Calculated properties

| compound | space group | case | functional | result | measured |
|---|---|---|---|---|---|
| body-centered cubic vanadium metal | - | - | CHGNet 0.3.0 (machine-learned potential) | mean atomic volume 13.5 Å³/atom | volume = 13.85 Å³/atom (300 K, diffraction) |
| AlW | P3m1, No. 156 | - | DFT-r2SCAN | theoretical density 11.16 g/cm^3; mean nearest-neighbor separation 2.763 Å; lattice parameter along the a axis 2.817 Å; lattice constant c 13.70 Å; mean bond length between the Al site and its 12 nearest neighbours 2.803 Å | - |
| Na2S (sodium monosulfide) | P6_3/mmc, No. 194 | under an applied pressure of 8 GPa | GW (G0W0@PBE) | calculated smallest valence-to-conduction band gap at the same k-point 3.980 eV | - |
| HfZr2MoN4 | Pmm2 | - | DFT-r2SCAN | mean atomic volume 11.5 Å³/atom | - |